Simulation summary

Q: What does LDA give for HfMo2N [Cmmm]?
A: The density of states within about 0.2 eV of the Fermi level is 0.777 states/eV per atom and the mean Fermi velocity is 3.615 10⁵ m/s.

Task: estimate the PET-MAD-S 1.6 (machine-learned potential) result for AsAuCa [P6̄m2] (+3% uniaxial strain along [1-100]) (remark: without LO-TO splitting).
Answer: top optical phonon 157 cm-1

Q: What does PET-OMAD-S (machine-learned potential) give for ordered Sc₀.₇₅Ga₀.₂₅N [Cmmm]?
A: The volume is 11 Å³/atom.

Task: estimate the HSEsol result for FeS [P6₃/mmc].
Answer: volume 13 Å³/atom
Experiment gives FeS (P-62c) a volume of 15.09 Å³/atom (diffraction).

Q: What does r2SCAN give for GeSi₄Sn [P3m1] (+0.8% uniaxial strain along [0001]) (remark: without LO-TO splitting)?
A: The top optical phonon is 486 cm-1.

Task: estimate the HSE06 result for CeFe₂Si₂ [I4/mmm].
Answer: volume 15 Å³/atom

Q: What does HSE06 give for MnO₆SnSr₂ [I4/m] (-1.2% biaxial strain in the (001) plane)?
A: The lowest optical phonon at the zone centre (negative if imaginary) is 79.52 cm⁻¹.

Task: estimate the HSE12 result for SnTi₂ [P6₃/mmc] (at 12 GPa).
Answer: volume 16 Å³/atom
Experiment gives SnTi2 (P63/mmc) at ambient pressure a volume of 17.81 Å³/atom (diffraction).

Q: What does PBEsol give for GaB2P3 [P3m1] (-0.8% biaxial strain in the (0001) plane) (remark: doubtful: the k-mesh, or the interpolation on it, may be too coarse)?
A: The mean in-plane stress, positive in tension is -1.439 GPa.

Q: What does MACE-MPA-0 (machine-learned potential) give for AgNb₅ [Cmmm] (on the lattice of Nb5Cu) (remark: without LO-TO splitting)?
A: The top optical phonon is 226 cm-1.

Task: estimate the HSE03 result for BaSe₂Te [P4mm] (+2% biaxial strain in the (001) plane).
Answer: calculated band gap 0.0 eV

Q: What does r2SCAN give for K2TlVSe4 [I-42m] (at 1 GPa)?
A: The lattice constant a is 7.805 Å, the lattice constant c is 7.675 Å, the density is 4.614 g/cm³, the mean distance to the nearest neighbour is 2.617 Å, the shortest distance from K to its first shell of neighbours is 3.226 Å and the longest distance from K to its first shell of neighbours is 3.226 Å.

Task: estimate the optPBE-vdW result for Cu3Ga3SiSe8 [P-4].
Answer: energy of formation -0.5 eV/atom

Q: What does r2SCAN give for Cu₂LuMg [Fm3̄m]?
A: The bulk modulus is 82 GPa.

Q: What does PBEsol give for AgAlCd₂Se₄ [I4̄2m]?
A: The hole mass (harmonic mean over directions) is 0.279 m_e, the shear modulus (Hill average) is 16.83 GPa, the Young's modulus (Hill average) is 45.92 GPa, the elastic constant C11 is 71.31 GPa and the elastic constant C12 is 49.77 GPa.

Q: What does r2SCAN give for BaLaPd₂Sb₂ [P3̄m1]?
A: The volume is 28 Å³/atom.

Q: What does r2SCAN give for Hg₅PbS₂Te₄ [P3m1] (on the lattice of CdHg5S2Te4) (remark: without LO-TO splitting)?
A: The top optical phonon is 257 cm-1.

Q: What does rVV10 give for Hf₃S₂Se₃Te [P3m1] (-0.8% biaxial strain in the (0001) plane)?
A: The lowest optical phonon at the zone centre (negative if imaginary) is 17.61 cm⁻¹.

Task: estimate the PBEsol result for Al₂As₃In [Imm2] (at 1 GPa).
Answer: lowest optical phonon at the zone centre (negative if imaginary) 63.56 cm⁻¹, mean lattice thermal conductivity at 300 K 20.06 W/(m K) and mean lattice thermal conductivity at 300 K with a single isotope of each element 20.09 W/(m K)

Q: What does HSE06 give for Ca2LaRuO6 [P-1] (remark: not the ground state)?
A: The volume is 14 Å³/atom.

Task: estimate the PBEsol result for Ba₂O₆SnZr [P4/mmm].
Answer: calculated band gap 2.4 eV
When BaZr0.5Sn0.5O3 (alloy, Pm-3m) is measured, the band gap is 4.2 eV (UV-vis diffuse reflectance at room temperature).

Q: What does HSE06 give for Ag₂BGaSSe₃ [P1] (+2% biaxial strain in the (001) plane, other dimensions held)?
A: The calculated band gap is 2.0 eV.

Task: estimate the r2SCAN result for N₄Ru₂TiZr [Pmmm].
Answer: volume 10 Å³/atom

Q: What does LDA give for HfO₃Zn [R3c]?
A: The energy of formation is -2.9 eV/atom.